formula	space group	case	measured	functional	remark	result
Rb2CdGeTe4	No. 121	-	-	HSE	-	density 4.889 g/cm³; mean distance to the nearest neighbour 2.911 Å; lattice constant a 8.939 Å; lattice constant c 7.366 Å; mean distance from the Rb site to its 10 nearest neighbours 3.802 Å
Pb2SnS3	Pmmn	-	-	HSE	-	lattice constant a 4.182 Å; lattice constant b 12.53 Å; lattice constant c 6.123 Å; density 6.511 g/cm³; mean distance to the nearest neighbour 2.716 Å; shortest distance from Pb to its first shell of neighbours 2.782 Å
PdNi3Ge2	No. 99	-	-	DFT-LDA	-	volume 12.3 Å³/atom
LaMn2GeSi	No. 107	spin polarisation off	-	mBEEF	doubtful: it includes the strain energy of another functional's geometry	energy relative to the ferromagnetic start 679.1 meV per Mn atom
Pt4CuZn3	No. 139	(110) plane strained biaxially by +3%, remaining dimensions unchanged	-	GGA-PBEsol	-	density of states within about 0.2 eV of the Fermi level 0.294 states/eV per atom; energy relative to the unstrained cell 32.57 meV/atom; mean in-plane stress, positive in tension 11.78 GPa
GeSi5	C222	-	-	GGA-PBEsol	-	mean electron effective mass 0.32 m_e
Ti3AuIn2	P4/mmm	on the lattice of Sc3AuIn2	-	DFT-LDA	-	net magnetic moment 0.00 μB/atom
WMoS3Te	-	2D slab, ε_biax = +0.8% in plane	-	optB88-vdW	-	mean electron effective mass 0.43 m_e
orthorhombic AgCNS	No. 58	-1% [001] uniaxial strain	AgCNS (C2/c): band gap = 3.4 eV (powder, nanostructure, diffuse reflectance)	evGW0@r²SCAN	-	calculated band gap 4.06 eV
TiWAs	No. 189	-	-	MACE-MPA-0 (machine-learned potential)	without LO-TO splitting	highest zone-center phonon frequency 279 cm-1
fct CoPt	-	(001) biaxial strain, ε = -0.75%	-	DFT-LDA	doubtful	energy relative to the unstrained cell 2.016 meV/atom
Ta2Co3NiSi6	No. 160	P = 6 GPa	-	PET-OMAD-S (machine-learned potential)	-	volume 13.3 Å³/atom
ZrGeO4	I-4m2	-	ZrGeO4 (I41/a): bulk modulus = 238 GPa	rigid-ion Morse (force field)	doubtful: it relaxed to a cell whose proportions differ from the given one's by over 8%	bulk modulus 217 GPa
Sc5Ag4Si	No. 123	-	-	GGA-PBEsol	without LO-TO splitting	highest zone-center phonon frequency 273 cm-1
BaNbP2O8	No. 164	-	-	PBEsol+DMFT	-	largest lasting moment of a d shell in the paramagnet 0.880 μB; largest instantaneous moment of a d shell 1.487 μB
PtGeF4	No. 31	-	-	GGA-PBEsol	doubtful	volume 14.5 Å³/atom
TaZn3	No. 139	-	-	MACE-MPA-0 (machine-learned potential)	without LO-TO splitting	highest zone-center phonon frequency 206 cm-1
HfTi3Mo2Ge4	No. 38	-	-	GGA-PBEsol	-	calculated band gap 0.00 eV
BaPb2Te2Se	No. 71	-	-	DFT-LDA	-	elastic Debye temperature 175.3 K
Cs2InBiI6	No. 146	shear strain of +2.25% between the [1-100] and [0001] directions	-	HSE	doubtful: the cells may differ in a second way, such as a distortion that only some of them made, so their differences needn't come from the stated change	calculated smallest direct gap 0.776 eV; hole mass (harmonic mean over directions) 0.082 m_e
PbHfSiO5	No. 15	(100) plane strained biaxially by +1.5%, remaining dimensions unchanged	-	GGA-PBEsol	-	hole mass (harmonic mean over directions) 1.382 m_e; energy relative to the unstrained cell 5.577 meV/atom; mean in-plane stress, positive in tension 4.656 GPa
ZrSe2	R-3m	-	-	DFT-LDA	-	volume 24.7 Å³/atom
MgCdCo2Ni2In2	No. 115	-	-	PBEsol+DMFT	-	largest lasting moment of a d shell in the paramagnet 0.494 μB; largest instantaneous moment of a d shell 1.422 μB; mass enhancement of the quasiparticles 1.806
In4B2P5Sb	P3m1	on the lattice of Ga4B2P5Sb	-	LAK	-	calculated band gap 0.00 eV
BaPb3S4	No. 65	-	-	GGA-PBEsol	-	elastic Debye temperature 226.7 K
CsInSe	No. 129	-	-	r²SCAN	-	onset of strong absorption (10 per μm) 2.278 eV; reflectance at 589 nm 26.97 %; refractive index at 589 nm 3.093; extinction coefficient at 589 nm 0.433; refractive index at 193 nm 1.192; extinction coefficient at 193 nm 1.091
CrCl3	Pm-3m	-	CrCl3 (P3212): volume = 22.60 Å³/atom (diffraction)	r²SCAN	-	volume 20.3 Å³/atom
wurtzite AlAs	-	+1% [0001] uniaxial strain	unstrained AlAs (F-43m): static permittivity = 9.7	GGA-PBEsol	-	static dielectric constant 11.6
PbSb2O6	No. 162	P = 7.5 GPa	-	DFT-LDA	-	hole mass (harmonic mean over directions) 0.695 m_e
Ga2Al2PSb3	No. 5	at the lattice parameters of Ga2Al2AsSb3	-	GGA-PBEsol	-	bulk modulus 52 GPa
Zr3Cu4SiGe	No. 174	-	-	PET-OMAD-S (machine-learned potential)	-	bulk modulus 135 GPa
Co2Ti3Al3	No. 123	-	-	PET-OMat-S (machine-learned potential)	-	formation energy -0.45 eV/atom